Calculated properties

four-layer hexagonal RuBaO3 by PBE → volume per atom 13.8 Å³ per atom; vs experiment: RuBaO3 (R-3m): volume = 13.78 Å³/atom (diffraction)
orthorhombic CsGeBr3 [Amm2] by r2SCAN → volume per atom 35.9 Å³ per atom
tetragonal BiMgCs [P4/nmm] by PBE → volume per atom 39.9 Å³ per atom
monoclinic Ag3LiCs2Cl6 [C2] by r²SCAN+rVV10 → volume per atom 28.1 Å³ per atom
triclinic LiGeBO3 [P-1] by r2SCAN → volume per atom 12.1 Å³ per atom
trigonal Cu6S5 [P-3m1] by r2SCAN → volume per atom 16.2 Å³ per atom
monoclinic VMgO3 [C2/m] by r2SCAN → volume per atom 10.1 Å³ per atom; vs experiment: VMgO3 (Cmmm): volume = 13.88 Å³/atom (diffraction)
hexagonal AlTaTi [P63/mmc] by r2SCAN → volume per atom 16.6 Å³ per atom
monoclinic Re3RbBr10 [C2/m] by r²SCAN+rVV10 → volume per atom 29.1 Å³ per atom
Cu2CrSe4 [P-42m] by r²SCAN+rVV10 → volume per atom 22.3 Å³ per atom
RaMo3Sb3 [P63/m] by r2SCAN → volume per atom 27.6 Å³ per atom
trigonal CuYSe2 [P3m1] by r2SCAN → volume per atom 23.1 Å³ per atom
BeClF [Cmc21] by r2SCAN → volume per atom 17.2 Å³ per atom
hexagonal BiLuF6 [P-6] by r²SCAN+rVV10 → volume per atom 13.6 Å³ per atom
WC-type ZrS [P-6m2] by r2SCAN → volume per atom 17.9 Å³ per atom; vs experiment: ZrS (P4/nmm): volume = 19.88 Å³/atom (diffraction)
SiONH [P32] by HSE06 → volume per atom 10.5 Å³ per atom
monoclinic AuCuRb2I6 [C2/m] by r²SCAN+rVV10 → volume per atom 38.3 Å³ per atom
rhombohedral Zr6CrI12 [R-3] by r²SCAN+rVV10 → volume per atom 34.0 Å³ per atom
rhombohedral PtNiF6 [R-3] by PBE → volume per atom 12.7 Å³ per atom; vs experiment: volume = 12.00 Å³/atom (diffraction)
monoclinic Cr3KS5 [C2/m] by PBE → volume per atom 18.9 Å³ per atom
cubic VEuO3 [Pm-3m] by PBE → volume per atom 11.4 Å³ per atom
cubic CrFeTe [F-43m] by PBEsol → volume per atom 15.9 Å³ per atom
cubic Cu3PS4 [P-43m] by r²SCANh → volume per atom 23.1 Å³ per atom; vs experiment: Cu3PS4 (Pmn21): volume = 17.52 Å³/atom (diffraction)
monoclinic MoCuF8 [P21] by r²SCAN+U → volume per atom 14.6 Å³ per atom
orthorhombic Nd2AgCsTe4 [Cmcm] by PBE → volume per atom 37.0 Å³ per atom
tetragonal CrBe2O3 [P42/mmc] by r²SCAN+U → volume per atom 8.3 Å³ per atom
MnTiF5 [C2/c] by r²SCAN+U → volume per atom 13.5 Å³ per atom
orthorhombic FeCuTeSe [I212121] by r2SCAN → volume per atom 23.6 Å³ per atom
rhombohedral LuOCl [R-3m] by r²SCAN+D4 → volume per atom 18.4 Å³ per atom
Gd2Si2B [Cmcm] by r2SCAN → volume per atom 21.2 Å³ per atom
rhombohedral FeLiF6 [R-3] by r²SCAN+U → volume per atom 11.3 Å³ per atom
GdYI6 [R3] by r²SCAN+rVV10 → volume per atom 42.6 Å³ per atom